Computed values

With PBE+U, we obtain for schafarzikite-type MnSb₂O₄ a volume of 17 Å3/atom.
With DFT (PBEsol), we obtain for InGaAl2Se6 (R3) a calculated Eg (direct) of 0.367 eV.
With DFT (PBE), we obtain for BaBPF10 (P-62m) (+1% biaxial strain in the (0001) plane) an E(ε) − E(0) of 0.311 meV per atom and a direction-averaged in-plane stress σip (positive for tension) of 0.362 GPa.
Calculations on the magnesium zinc oxide MgZn₅O₆ (#157) (-1% (101̄0) biaxial strain) with DFT (PBE) yield a unit cell dimension c of 5.224 angstrom, a mass per unit volume of 5.074 g/cm³, a mean nearest-neighbour (NN) spacing of 1.989 angstrom, a smallest first-neighbour distance of oxygen of 1.979 angstrom, a maximum distance from O to its first-shell neighbors of 2.008 angstrom and a lattice strain Δd/d0 of the (101̄0) planes of 1.083 %.
Calculations on Hf3Nb2CN4 (R-3m) with DFT (r2SCAN) (remark: doubtful: it includes the strain energy of another functional's geometry) yield an E_form of -1.5 eV per atom.
Calculations on NbW₃CN₃ (#8) (+1.5% (001) biaxial strain) with DFT (PBE) yield a density of states N(E) averaged over approximately EF ± 0.2 eV of 0.377 states/eV per atom, an E(ε) − E(0) of 10.96 meV per atom and a direction-averaged in-plane stress σip (positive for tension) of 11.54 GPa.
Calculations on Sc2Te2Se (I-4m2) with SevenNet-0 (machine-learned potential) yield a polycrystalline shear modulus in the Voigt-Reuss-Hill approximation of 12.25 GPa, a polycrystalline Young's modulus (Hill) of 33.88 GPa, an elastic constant C11 of 73.07 GPa, an elastic constant C12 of 29.65 GPa, an elastic constant C13 of 35.30 GPa and an elastic constant C33 of 91.52 GPa.
With DFT (r2SCAN), we obtain for Ru₂GeSi (#4) ([010] axis strained uniaxially by -1.5%) a calculated bandgap of 0.2 eV. When unstrained RuSi0.5Ge0.5 (alloy, P213) is measured, the band gap is 0.2 eV (electrical transport).
Calculations on NaCl-type zirconium monophosphide (external pressure of 7.5 GPa) with DFT (PBEsol) yield a density of states N(E) averaged over approximately EF ± 0.2 eV of 0.426 states/eV per atom and an average Fermi velocity of 8.264 10⁵ m/s.
Calculations on stumpflite (PtSb) with DFT (PBE) yield a volume of 21 Å3/atom. In experiments on it, the volume is 20.10 Å³/atom (diffraction).
With AM05, we obtain for the Be-V-Mn compound BeVMn (#40) (+1.5% (001) biaxial strain) a density of states N(E) averaged over approximately EF ± 0.4 eV of 0.846 states/eV per atom.
Calculations on K₂TaSbO₆ (#123) with DFT (PBE) yield an electron effective mass m* of 0.22 m_0.
Calculations on hexagonal-diamond germanium (-1% (0001) biaxial strain) with DFT (PBE) yield a min. optical phonon freq. at Γ (imag. as negative) of 51.15 1/cm.
With DFT (PBEsol), we obtain for the ruthenium platinum nickel germanide RuPt₂NiGe₄ (#6) ([010] axis strained uniaxially by -3%) an a of 5.584 angstrom, a lattice constant b of 3.469 angstrom, a unit cell dimension c of 6.222 angstrom, a mass per unit volume of 11.58 g/cm³, a mean nearest-neighbour (NN) spacing of 2.441 angstrom and a smallest first-neighbour distance of ruthenium of 2.476 angstrom.
With EAM (force field), we obtain for the Ti-W compound Ti₂W₅ (#69) (ε = +2% along [100], all other strain components zero) an E(ε) − E(0) of 7.593 meV per atom and a uniaxial stress (tension positive) of 7.270 GPa.
With DFT (PBE), we obtain for the Sc-Ga-Bi compound Sc₂GaBi₃ (#187) (-0.75% (112̄0) biaxial strain) an a of 4.649 angstrom, a unit cell dimension c of 9.139 angstrom, a mass per unit volume of 7.559 g/cm³, a mean nearest-neighbour (NN) spacing of 2.986 angstrom, a smallest first-neighbour distance of bismuth of 3.002 angstrom and a maximum distance from Bi to its first-shell neighbors of 3.197 angstrom.
With DFT (PBEsol), we obtain for the potassium lithium bismuth oxide KLiBi₂O₆ (#155) (remark: doubtful: the gap is so narrow that the bands may be inverted) a direction-averaged hole mass mh (harmonic mean) of 2.907 m_0.
With DFT (PBEsol), we obtain for Pb2ZrTiO6 (Pmm2) a calculated bandgap of 2.3 eV.
With DFT (r2SCAN), we obtain for CaGa2 (P63/mmc) (+2% biaxial strain in the (0001) plane) a min. optical phonon freq. at Γ (imag. as negative) of 108.7 1/cm.
Calculations on InBAsP (#31) with r²SCAN+D3(BJ) (remark: doubtful: it includes the strain energy of another functional's geometry) yield an E_form of -0.1 eV per atom.
With PBE+rVV10L, we obtain for V₂H (divanadium hydride) (#12) a density of states N(E) averaged over approximately EF ± 0.2 eV of 0.708 states/eV per atom and an average Fermi velocity of 3.462 10⁵ m/s.
Calculations on rock-salt tin selenide (#225) (same cell size and shape as PbSe) with DFT (LDA) yield a polycrystalline shear modulus in the Voigt-Reuss-Hill approximation of 29.46 GPa, a polycrystalline Young's modulus (Hill) of 72.65 GPa, an elastic constant C11 of 116.9 GPa, an elastic constant C12 of 9.51 GPa, an elastic constant C44 of 19.25 GPa and a polycrystalline Poisson's ratio ν (Hill average) of 0.233. When unstrained SnSe (Pnma) is measured, the Young's modulus is 26.4 GPa (ultrasonic pulse echo) and the Poisson's ratio is 0.37 (ultrasonic pulse echo). When unstrained SnSe (α, Pnma) is measured, the shear modulus is 16 GPa.
Calculations on the lead strontium titanium oxide PbSrTi₂O₆ (#38) with DFT (PBE) yield an electron effective mass m* of 0.82 m_0.
Calculations on cubic lanthanum aluminate (+1.5% (001) biaxial strain) with r²SCAN+D4 yield a calculated bandgap of 3.7 eV. Experimentally, unstrained LaAlO3 (perovskite, R-3c) has a band gap of 5.6 eV.
Calculations on Fe3NiO4 (Pmmm) (+2% biaxial strain in the (001) plane) with DFT (PBEsol) yield a largest local spin magnetic moment μ_spin of 3.644 Bohr magnetons and a direction-averaged in-plane stress σip (positive for tension) of 4.642 GPa.
With DFT (PBEsol), we obtain for PdAg3Cu2Sn2 (Pm) (-0.5% biaxial strain in the (100) plane) a volume of 16 Å3/atom.
Calculations on SiH (P-3m1) (-3% biaxial strain in the (0001) plane, other dimensions held) with GW (G0W0@PBE) yield a calculated bandgap of 3.0 eV.
Calculations on Fe3CoB4 (Pc) with DFT (PBE) yield a calculated bandgap of 0.0 eV.
Calculations on AuLuSSe (R3m) (on the lattice of AuInSSe) with DFT (PBE) yield a calculated bandgap of 0.5 eV.
With DFT (PBE), we obtain for BeSiAs₂ (#187) a density of states N(E) averaged over approximately EF ± 0.2 eV of 0.496 states/eV per atom and an average Fermi velocity of 6.862 10⁵ m/s.
With PBE0@PBE, we obtain for W₂S₃Se (#164) (+2.4% (0001) biaxial strain, out-of-plane dimension fixed) a calculated bandgap of 1.8 eV.
With HSE06@PBE, we obtain for the cadmium zinc sulfide CdZnS₂ (#156) a calculated bandgap of 2.4 eV.